DFT results

CoNb3S6 in #182
functional: r²SCAN+rVV10
ΔH_f: -1.23 eV atom⁻¹

Cr2F5 in #15
functional: r2SCAN
calculated density: 3.71 g/cm³
decomposition energy (negative if stable): 28 meV/atom
E_coh per atom: 4.55 eV atom⁻¹

CsSc2Cl7 in #11
functional: r²SCAN+rVV10
shear modulus of elasticity: 9 GPa
tensile modulus: 22 GPa

MgSnN2 in #33
functional: HSE06
calculated smallest direct gap: 2.27 eV
lab value: MgSnN2 (alloy, Fm-3m): band gap = 2.3 eV

Sc6Ni2Ru in #71
functional: r2SCAN
remark: the magnetic order is undecided
maximum local magnetic moment: 0.08 μ_B
saturation magnetization: 0.04 T
magnitude of the spin polarisation of the Fermi-level density of states: 5 %
energy advantage of parallel spin alignment over the best alternative arrangement: 2 meV per magnetic atom

YCrO3 in #62
functional: r²SCAN+U
calculated smallest direct gap: 3.05 eV
calculated band gap including spin-orbit coupling: 2.98 eV

MnUO4 in #74
functional: r²SCAN+U
ΔH_f: -2.99 eV atom⁻¹

Ca2Cu6P5 in #139
functional: r2SCAN
shear modulus of elasticity: 55 GPa
tensile modulus: 142 GPa

LaMoO4 in #15
functional: r²SCAN+U
calculated density: 6.01 g/cm³
decomposition energy (negative if stable): 10 meV/atom

Li8MnO6 in #148
functional: r2SCAN
magnetic moment: 0.00 μB/atom

Ba2PCl in R-3m
functional: a photovoltaic cell's simulation (drift-diffusion, with HSE06's gap and AMSET on r²SCAN's bands)
solar-to-electric conversion efficiency: 12.9 %
J–V curve fill factor under solar irradiation: 79 %
J_sc/P_in under sunlight: 142 mA/W
open-circuit voltage under solar illumination: 1.16 V

Sc5MgCo4 in R-3m, (0001) surface
functional: r2SCAN
surface energy per unit area: 1.24 J/m^2